Computed values

BiSBr, sheet, +1.5% biaxial strain in its plane by r²SCAN => ionization potential 7.10 eV
GaInN2 (P-4m2) by GGA-PBE => volume 14.0 Å³ per atom
La2RuAlO6 (P4/mmm) by rev-vdW-DF2 => net magnetic moment 0.04 μB per atom
InGaAlP3 (P3m1), +2% biaxial strain in the (0001) plane by GGA-PBEsol => calculated band gap 0.89 eV
Ti3V2N5 (Immm), uniaxially strained by -1% along [100] by r²SCAN => longest distance from V to its first shell of neighbours 2.098 Å, mean transverse strain 0.268 %
SrV2O6 (Fm-3m) by HSEsol => calculated smallest direct gap 0.815 eV
AgCu11Al4 (P-4m2), at 3 GPa by MACE-MPA-0 (machine-learned potential) => volume 12.6 Å³ per atom
Hf3Si3N8 (R3), uniaxially strained by +1.5% along [1-100] by CHGNet 0.3.0 (machine-learned potential) => volume 12.0 Å³ per atom
chalcopyrite ZnSiAs2 (I-42d), -1% biaxial strain in the (001) plane by GGA-PBEsol (remark: without LO-TO splitting) => highest zone-center phonon frequency 395 cm⁻¹
TiWMo2Se6Te2 (Cm), -1% biaxial strain parallel to (100) by PBE+D3(BJ) => longest distance from W to its first shell of neighbours 2.745 Å, strain normal to the (100) plane 0.471 %
TaMoSe2Te2 (P3m1) by PBE+D3(BJ) => formation energy -0.49 eV per atom
CoPdSi4 (R-3m) by GGA-PBEsol => formation energy -0.44 eV per atom
Ga2PAs (Ima2) by PET-OMAD-S (machine-learned potential) => volume 21.4 Å³ per atom
TaCrC2 (R-3m) by AM05 => density of states at the Fermi level 0.554 states/eV per atom, mean Fermi velocity 3.547 10⁵ m/s, spin polarisation near the Fermi level 31.42 %, largest spin moment on one atom 1.630 μB
Cd2Zn3SeTe4 (R3m) by Stillinger-Weber (force field) => bulk modulus 50 GPa
AlB3As4 (P-43m), in the AlB3P4 lattice by HSE06 => calculated smallest direct gap 1.469 eV
LaAu (Cmcm), +1% biaxial strain in the (001) plane by r²SCAN (remark: without LO-TO splitting) => highest zone-center phonon frequency 119 cm⁻¹
NaLi7O4 (Cm) by SevenNet-0 (machine-learned potential) => volume 9.2 Å³ per atom
LaCo5 (Cccm), uniaxially strained by -2.4% along [010] by LDA => lattice constant a 4.974 Å, lattice constant b 8.232 Å, lattice constant c 7.684 Å, density 9.153 g/cm³, mean distance to the nearest neighbour 2.412 Å, shortest distance from La to its first shell of neighbours 2.635 Å [experiment: unstrained LaCo5 (P6/mmm): density 8.03 g/cm³ (approximate)]
AlBNAs (Pmm2) by PBE+D3(BJ) => density of states within about 0.2 eV of the Fermi level 0.200 states/eV per atom, mean Fermi velocity 8.256 10⁵ m/s
TaW2Nb (Pmmm) by PET-MAD-S 1.6 (machine-learned potential) => shear modulus (Hill average) 72.10 GPa, Young's modulus (Hill average) 191.2 GPa, Poisson's ratio (Hill average) 0.326, longitudinal speed of sound in a polycrystal 4.211 km/s, transverse speed of sound in a polycrystal 2.139 km/s, elastic Debye temperature 278.1 K
LaLuCO (R3m) by SevenNet-0 (machine-learned potential) => lowest optical phonon at the zone centre (negative if imaginary) 77.14 cm⁻¹
HfTiO4 (P21212), -1% biaxial strain parallel to (001) by GGA-PBE => hole mass (harmonic mean over directions) 1.269 m_e, energy relative to the unstrained cell 2.477 meV/atom, mean in-plane stress, positive in tension -3.300 GPa
NbMnB4 (Pmmm), +1.5% uniaxial strain along [010] by GGA-PBEsol => lattice constant a 3.039 Å, lattice constant b 3.212 Å, lattice constant c 5.191 Å, density 6.261 g/cm³, mean distance to the nearest neighbour 1.924 Å, shortest distance from Mn to its first shell of neighbours 2.332 Å
Ba2ZrHfO6 (P4/mmm) by GGA-PBEsol => volume 14.4 Å³ per atom
BeHg2Zn2O5 (C2/m) by MACE-MPA-0 (machine-learned potential) => volume 13.3 Å³ per atom
Zn2SnGeO6 (R3) by GGA-PBE => lattice constant a 5.211 Å, lattice constant c 13.75 Å, density 6.442 g/cm³, mean distance to the nearest neighbour 1.967 Å, shortest distance from O to its first shell of neighbours 1.917 Å, longest distance from O to its first shell of neighbours 2.308 Å
CdSnO2 (P4/nmm) by rev-vdW-DF2 => lattice constant a 4.053 Å, lattice constant c 8.006 Å, density 6.644 g/cm³, mean distance to the nearest neighbour 2.241 Å, shortest distance from Sn to its first shell of neighbours 2.295 Å, longest distance from Sn to its first shell of neighbours 2.295 Å
Co9Pd (Amm2) by PET-OMat-S (machine-learned potential) => bulk modulus 158 GPa
rock-salt KCl (Fm-3m) by PET-OMAD-S (machine-learned potential) => volume 30.4 Å³ per atom [experiment: volume 30.94 Å³/atom (diffraction)]
K2NiF4-type Sr2RuO4, -2.25% (001) biaxial strain, out-of-plane dimension fixed by vdW-DF-cx => density of states within about 0.2 eV of the Fermi level 0.415 states/eV per atom
MgCd2ZnO4 (P3m1) by GGA-PBEsol => formation energy -1.49 eV per atom